Simulation summary

Calculations on KHBr2 (space group R-3m, #166) (ε_[1-100] = -3.6%, uniaxial) with PET-OMat-S (machine-learned potential) (remark: without LO-TO splitting) yield a highest phonon wavenumber at q = 0 (without LO–TO splitting) of 890 cm^-1.
With PET-OMat-S (machine-learned potential), we obtain for Pb2CdS2Se (space group P-3m1, #164) a volume per atom of 25.8 Å³ per atom.
Calculations on TiMoCAs (space group P-6m2, #187) with r²SCAN yield a crystallographic density Dx of 7.279 g/cc, a mean nearest-neighbour (NN) spacing of 2.272 angstrom, an a of 3.207 angstrom, a c of 11.82 angstrom and an avg. NN distance at the Mo site (3 neighbors) of 2.158 angstrom.
Calculations on the potassium indium iodide KIn4I5 (space group I4/m, #87) with GGA-PBEsol yield a static εr of 20.3.
In experiments on Au (Fm-3m), the volume is 16.96 Å³/atom (diffraction). With r²SCAN+D4, we obtain for face-centered cubic Au a volume per atom of 17.4 Å³ per atom.
Calculations on Mg3ZnSTe3 (space group Pmm2) with r²SCAN yield a formation energy from the elements of -1.06 eV per atom.
With r²SCAN, we obtain for the lead hafnium oxide PbHfO3 (space group R3m, #160) ((0001)-plane biaxial strain: -2.25%, cell clamped out of plane) a strain-induced change in total energy of 18.82 meV per atom and a mean in-plane normal stress in the tension-positive convention of -9.505 GPa.
Calculations on Ba2SnPbO6 (space group C2/m) (+2% uniaxial strain along [100]) with vdW-DF-cx yield a calculated bandgap of 0.39 eV.
Calculations on rhombohedral Ni3Se2 (space group R32, #155) with r²SCAN yield an electrical resistivity at 300 K of 16.7 μΩ-cm.
Calculations on YVOSe2 (space group C2/m, #12) with r²SCAN+D3(BJ) yield an average DOS within approximately ±0.2 eV of the Fermi level of 0.096 states/eV per atom, a spin polarization near the Fermi level of 79.41 % and a largest local spin magnetic moment μ_spin of 1.927 Bohr magnetons.
With GGA-PBEsol, we obtain for the titanium platinum nitride Ti2PtN (space group R-3m, #166) (same cell size and shape as Ti2RhN) an electrical resistivity at 300 K of 22.4 μΩ-cm.
Calculations on intermetallic Ag2AuCu5 (space group Cmmm, #65) with GGA-PBEsol yield a volume per atom of 13.5 Å³ per atom.
Calculations on intermetallic Cu4Pt (space group C2/m, #12) with DFT-LDA yield a calculated bandgap of 0.00 eV.
In the lab, MgZnO2 (alloy, P63mc) shows a band gap of 4.5 eV (film). With r²SCAN, we obtain for MgZnO2 (space group Pmmn) (at 12 GPa) a calculated lowest direct band-gap energy E_dir of 4.086 eV.
With GGA-PBEsol, we obtain for In5Ga2As3Bi4 (space group R3m) a volume per atom of 31.9 Å³ per atom.
With DFT-LDA, we obtain for intermetallic MoPd3 (space group R-3m, #166) ([1-100], [11-20] shear strain component = +2.25%) an average DOS within approximately ±0.2 eV of the Fermi level of 0.981 states/eV per atom, an average vF of 4.061 10⁵ m/s, a strain-induced change in total energy of 1.490 meV per atom and a τ of 1.230 GPa.
Calculations on the magnesium palladium telluride MgPdTe (space group F-43m, #216) with MS2 yield an average DOS within approximately ±0.2 eV of the Fermi level of 0.082 states/eV per atom.
Calculations on the rubidium lithium iridium bromide Rb2LiIrBr6 (space group P-3m1, #164) (ε_biax = +2.4% in the (11-20) plane) with r²SCAN+SOC yield a volume per atom of 31.8 Å³ per atom.
With revM11, we obtain for CdSb-type ZnAs a calculated lowest direct band-gap energy E_dir of 5.662 eV.
With HSE, we obtain for intermetallic Ca2AgGa (space group P4/mmm, #123) an average DOS within approximately ±0.2 eV of the Fermi level of 0.499 states/eV per atom.
Calculations on the potassium indium bromide K3In2Br5 (space group I4/mmm, #139) ([110], [001] shear strain component = +1.12%) with r²SCAN yield a minimum optical phonon frequency ω_min at the Γ point (imaginary modes negative) of 12.00 cm^-1.
Calculations on AgAl2S3I (space group Cm) (on the lattice of AgGa2S3I) with HSE yield a minimum optical phonon frequency ω_min at the Γ point (imaginary modes negative) of 30.21 cm^-1.
Calculations on the scandium gallium nitride ScGaN2 (space group P3m1, #156) (ε_[1-100] = -4.5%, uniaxial) with GGA-PBEsol yield a volume per atom of 12.6 Å³ per atom.
Calculations on SnGeSiO6 (space group P312, #149) (ε_biax = -1.5% in the (0001) plane) with DD-r²SCANH yield a calculated bandgap of 5.94 eV.
With optB86b-vdW, we obtain for the iridium rhodium silicide Ir5RhSi4 (space group C2/m, #12) (ε_biax = +3.6% in the (001) plane) an average DOS within approximately ±0.2 eV of the Fermi level of 0.243 states/eV per atom.
With OFR2, we obtain for the vanadium molybdenum sulfide VMo2S4 (space group C2/m, #12) (remark: not the ground state) an average DOS within approximately ±0.4 eV of the Fermi level of 0.451 states/eV per atom, a spin polarization near the Fermi level of 20.95 % and a largest local spin magnetic moment μ_spin of 2.077 Bohr magnetons.
With GGA-PBEsol, we obtain for KAlSbH (space group R3m) a formation energy from the elements of -0.33 eV per atom.
Calculations on the lanthanum ruthenium silver carbide La2RuAgC (space group P4/mmm, #123) with r²SCAN yield an average DOS within approximately ±0.2 eV of the Fermi level of 0.496 states/eV per atom, a direction-averaged Drude plasma frequency of 4.257 eV, a bare in-plane plasma frequency ωp,ab of 3.643 eV, an ωp ∥ c of 5.274 eV, a ρ × λ (directional average) of 16.03 10⁻¹⁶ Ω m² and a basal-plane resistivity scaling figure of merit (ρ0λ) of 20.52 10⁻¹⁶ Ω m².
Experimentally, unstrained MgTe (P63mc) has a volume of 32.42 Å³/atom (diffraction). With MACE-MPA-0+D3(BJ) (machine-learned potential), we obtain for the magnesium telluride MgTe (space group R-3m, #166) (ε_biax = -0.5% in the (0001) plane) a volume per atom of 31.9 Å³ per atom.
Experiment gives CaTe (Fm-3m) at ambient pressure an optical gap of 4.1 eV. Calculations on the calcium telluride CaTe (space group P63/mmc, #194) (under a pressure of 1.5 GPa, initially wurtzite-type) with HISS yield a calculated bandgap of 3.01 eV.
With N12, we obtain for YCuOSe (space group P4/nmm, #129) a formation energy from the elements of -1.95 eV per atom.
Calculations on B2AlInPAs3 (space group Cm, #8) with LAK (remark: doubtful: it includes the strain energy of another functional's geometry) yield a ΔE_mix vs. Cm B2Al2PAs3 and Cm B2In2PAs3 of 8.255 meV per atom.